Computed values

With r²SCAN+rVV10, we obtain for RbGeCl3 (R3m) a calculated energy gap of 1.62 eV. Experimentally, RbGeCl3 (P21/m) has an optical gap of 3.9 eV (powder, UV-visible absorption edge).
With scattering in proportion to the density of states in r²SCAN with spin-orbit coupling, we obtain for ordered AlI1.5Br1.5 (P31m) (temperature: 300, doping: 19) a thermoelectric power for 10¹⁹ electrons/cm³ at 300 K in the DOS scattering model of -202 μV/K and a p-type Seebeck coefficient S (10¹⁹ cm⁻³, 300 K, DOS-proportional scattering) of 309 μV/K.
Calculations on Zr2SnO5 (P21/c) with DFT (r2SCAN) yield a calculated density of 5.78 g/cm3 and an atomisation energy per atom of 6.74 eV/atom.
Calculations on HIO3 (P212121) with r²SCAN+D4 yield a calculated density of 4.63 g/cm3 and an energy relative to the most stable decomposition products of 19 meV/atom. As measured, it has a density of 4.629 g/cm³ (273 K).
Calculations on Na2BaH3Cl (I4mm) with rev-vdW-DF2 yield a formation enthalpy of -0.83 eV/atom.
With DFT (r2SCAN), we obtain for the Sc-Mg compound Sc3Mg5 (Im-3m) a formation enthalpy of -0.04 eV/atom.
With r²SCAN, of the electrons alone, at long wavelengths, we obtain for cesium sodium actinium oxide (Cs4Na3Ac7O14) (R3m) a RI of 1.906 and a birefringence δ of 0.116.
Calculations on calcium nickel iridium nitride (Ca2NiIrN2) (Pmmm) with DFT (r2SCAN) yield a formation enthalpy of -0.75 eV/atom.
With DFT (PBEsol), we obtain for Li5OBr3 (Immm) an optical permittivity ε_opt of 3.53, a lowest Γ-point optical vibrational wavenumber of 50 cm-1, a maximum zone-center phonon frequency with LO-TO splitting of 578 cm-1 and an average frequency ω_avg of the polar lattice vibrations of 88 cm-1.
With DFT (r2SCAN), we obtain for terbium chromium carbide (TbCrC2) (Pnma) a V/N of 12.1 A^3/atom.
Calculations on the Sc-Zr-Al compound ScZrAl4 (R-3m) with DFT (r2SCAN) yield a V/N of 17.8 A^3/atom.
Calculations on Na9H4F5 (P2/m) with HSE06+D3 yield a V/N of 12.1 A^3/atom.
Calculations on scandium molybdenum carbide (ScMoC2) (P63/m) with DFT (r2SCAN) yield a magnetic moment of 0.00 μB per atom.
Calculations on YBi2O4Cl (P4/mmm) with r²SCAN+rVV10 yield a calculated density of 7.66 g/cm3, an energy relative to the most stable decomposition products of -88 meV/atom and an atomisation energy per atom of 5.07 eV/atom.
With hybrid DFT (HSE06), we obtain for alpha-CaH2 a calculated E_g^dir of 4.87 eV.
With r²SCAN+rVV10, we obtain for sodium tantalum oxide (NaTaO3) (Imma) a formation enthalpy of -2.93 eV/atom. Experimentally, NaTaO3 (orthorhombic perovskite, Pnma) has a formation enthalpy of -1378 kJ/mol (powder, 298 K, oxide melt solution calorimetry with thermochemical cycle).